{"compound": "Mo3AsP2", "space_group": "R32, rhombohedral", "method": "LDA", "ΔH_f [eV/atom]": -0.61}
{"compound": "B2 IrAl", "system": "-0.75% [001] uniaxial strain", "method": "HSE06", "remark": "without LO-TO splitting", "highest phonon wavenumber at q = 0 (without LO–TO splitting) [1/cm]": 295}
{"compound": "Sb2GaN2As", "space_group": "P3m1", "system": "on the lattice of In2GaN2As", "method": "r2SCAN", "electronic density of states near the Fermi level (within about 0.2 eV) [states/eV per atom]": 0.348}
{"compound": "Cs4KCuO2Se", "space_group": "P4/mmm, tetragonal", "method": "MACE-MPA-0+D3(BJ) (machine-learned potential)", "ΔH_f [eV/atom]": -1.12}
{"compound": "Fe2CoPt2Ni", "space_group": "P4mm, tetragonal", "method": "rVV10", "remark": "doubtful: it includes the strain energy of another functional's geometry", "ΔH_f [eV/atom]": -0.06}
{"compound": "TiV3C2", "space_group": "P3m1, trigonal", "method": "SevenNet-0 (machine-learned potential)", "V/N [Å³/atom]": 11.6}
{"compound": "vacancy-ordered double perovskite Cs2HfBr6", "method": "PBEsol", "static ε_r": 7.4}
{"compound": "V3Si2Ge4", "space_group": "C2, monoclinic", "method": "r2SCAN", "ΔH_f [eV/atom]": -0.21}
{"compound": "Mg2ZnO3", "space_group": "P-6m2, hexagonal", "method": "r2SCAN", "a [Å]": 3.475, "c [Å]": 12.71, "calculated density [g/cm3]": 4.046, "mean distance to the closest neighbouring atom [Å]": 2.007}
{"compound": "MgCd5S4Te2", "space_group": "P1, triclinic", "method": "PBEsol", "remark": "without LO-TO splitting", "highest phonon wavenumber at q = 0 (without LO–TO splitting) [1/cm]": 331}
{"compound": "SrIr2B2N", "space_group": "I4/mmm, tetragonal", "system": "at 5 GPa", "method": "r2SCAN", "lowest zone-center optical phonon frequency (negative if imaginary) [1/cm]": 126.2}
{"compound": "Y3PdMg2", "space_group": "P4/mmm, tetragonal", "method": "mBEEF", "V/N [Å³/atom]": 25.3}
{"compound": "NiPtF6", "space_group": "R-3, rhombohedral", "system": "+0.75% (10-10) biaxial strain", "method": "r2SCAN+rVV10", "V/N [Å³/atom]": 11.6, "experiment": "unstrained NiPtF6 (R-3): volume 12.00 Å³/atom (diffraction)"}
{"compound": "Al4TeSeS2", "space_group": "R3m", "system": "at 2 GPa", "method": "rVV10", "V/N [Å³/atom]": 24.1}
{"compound": "Y3AgO6", "space_group": "P2/m", "method": "PBEsol", "ΔH_f [eV/atom]": -2.75}
{"compound": "Ag2CdSnSe4", "space_group": "Pm", "method": "r2SCAN", "V/N [Å³/atom]": 28.3}
{"compound": "ZrAuAl", "space_group": "P63/mmc", "system": "-1.5% uniaxial strain along [11-20]", "method": "PET-OMAD-S (machine-learned potential)", "energy difference ΔE with respect to the unstrained lattice [meV per atom]": 2.091, "σ_uniaxial (tensile > 0) [GPa]": -2.503}
{"compound": "ordered LiCdP0.5Sb0.5", "space_group": "R3m, rhombohedral", "method": "r2SCAN", "V/N [Å³/atom]": 21.8}
{"compound": "TaPt8", "space_group": "I4/mmm, tetragonal", "system": "+1.6% [100] uniaxial strain", "method": "r2SCAN", "c [Å]": 3.895, "calculated density [g/cm3]": 20.75, "mean distance to the closest neighbouring atom [Å]": 2.747, "shortest Pt–neighbor distance in the first coordination shell [Å]": 2.722, "longest Pt–X distance (X = first-shell neighbor) [Å]": 2.917, "⟨ε_⊥⟩ [%]": -0.569}
{"compound": "KMgSbCl6", "space_group": "P312, trigonal", "method": "r2SCAN+D3(BJ)-ATM", "remark": "doubtful", "m_h* (harmonic average over directions) [m_0]": 5.515}
{"compound": "ordered Ba0.5Ca0.5CuZn", "space_group": "P-3m1, trigonal", "method": "r2SCAN", "electronic density of states near the Fermi level (within about 0.2 eV) [states/eV per atom]": 0.592}
{"compound": "titanite-type CaGe2O5", "space_group": "C2/c, monoclinic", "system": "-1% (001) biaxial strain", "method": "rigid-ion Morse (force field)", "energy difference ΔE with respect to the unstrained lattice [meV per atom]": 1.920, "mean in-plane stress σ_∥ (positive = tensile) [GPa]": -2.642}
{"compound": "CaHfN2", "space_group": "I-42d", "method": "PBEsol", "remark": "doubtful: two programs disagree under PBEsol", "Δn (n_e − n_o)": 0.050}
{"compound": "FrRb2Ag3As2", "space_group": "R-3m, rhombohedral", "method": "r2SCAN", "ΔH_f [eV/atom]": -0.44}
{"compound": "TaAgAl", "space_group": "I4mm", "system": "on the lattice of TaPtAl", "method": "HSE03", "calculated band gap E_g [eV]": 0.00}
{"compound": "Pb3Sn2S2Se3", "space_group": "R3m, rhombohedral", "method": "r2SCAN+rVV10", "V/N [Å³/atom]": 27.0}
{"compound": "cubic PbTiO3", "space_group": "Pm-3m", "method": "RPA@r2SCAN", "ΔH_f [eV/atom]": -2.47, "experiment": "PbTiO3 (distorted CaTiO3 type, P4mm): formation enthalpy -286.5 kcal/mol, or -2.485 eV/atom (298 K)"}
{"compound": "ordered Cd0.25Mg0.75O", "space_group": "R-3m, rhombohedral", "method": "LDA", "V/N [Å³/atom]": 10.1}
{"compound": "ordered AlSiAs0.75P0.25", "space_group": "Cm, monoclinic", "method": "GW (G0W0 from r2SCAN)", "calculated band gap E_g [eV]": 1.67}
{"compound": "Na2LiInBr4Cl2", "space_group": "P1, triclinic", "method": "r2SCAN", "ΔH_f [eV/atom]": -1.66}
{"compound": "PtPbSbO6", "space_group": "P312, trigonal", "method": "r2SCAN", "remark": "without LO-TO splitting", "highest phonon wavenumber at q = 0 (without LO–TO splitting) [1/cm]": 617}
{"compound": "ordered Al0.5Ga0.5VO4", "space_group": "Cm, monoclinic", "method": "HSE12", "polycrystalline transverse sound velocity [km/s]": 4.235, "Debye temperature Θ_D from the average sound velocity [K]": 635.3}